Benchmark for Na2Ga2GeS6 (Fdd2)

Volume
- calculated, LDA: 22.17 Å³/atom
- calculated, r²SCAN: 23.74 Å³/atom
- calculated, HSE06: 24.13 Å³/atom
- calculated, rev-vdW-DF2: 23.61 Å³/atom
- calculated, revPBE: 25.86 Å³/atom
- calculated, PBE0: 24.06 Å³/atom
- calculated, GGA-PBE: 24.65 Å³/atom
- calculated, B3LYP: 25.24 Å³/atom
- calculated, LAK: 24.05 Å³/atom
- calculated, revPBE+D3: 22.61 Å³/atom
- calculated, r²SCAN+D4: 23.22 Å³/atom
- calculated, PBE+D3: 23.04 Å³/atom
- calculated, RPBE: 26.09 Å³/atom
- calculated, GGA-PBEsol: 23.37 Å³/atom
- experiment: 23.31 Å³/atom (293 K, diffraction)

Band gap
- calculated, rVV10: 2.27 eV
- calculated, r²SCAN: 3.23 eV
- calculated, QSGW, on the r²SCAN structure: 5.16 eV
- calculated, r²SCAN+D3: 3.29 eV
- calculated, GGA-PBEsol: 2.66 eV
- calculated, LDA: 2.62 eV
- calculated, PBE0: 4.57 eV
- calculated, LAK, on the r²SCAN structure: 3.54 eV
- calculated, PBE0, on the r²SCAN structure: 4.56 eV
- calculated, optB88-vdW: 2.47 eV
- calculated, GGA-PBE: 2.57 eV
- calculated, GLLB-SC, on the r²SCAN structure: 4.76 eV
- calculated, r²SCAN+rVV10: 3.24 eV
- calculated, vdW-DF3-opt2: 2.51 eV
- experiment: 3.29 eV (orthorhombic)
- experiment: 3.1 eV

Density
- calculated, r²SCAN+rVV10: 2.93 g/cm³
- calculated, r²SCAN: 2.86 g/cm³
- experiment: 2.944 g/cm³ (orthorhombic, from X-ray cell)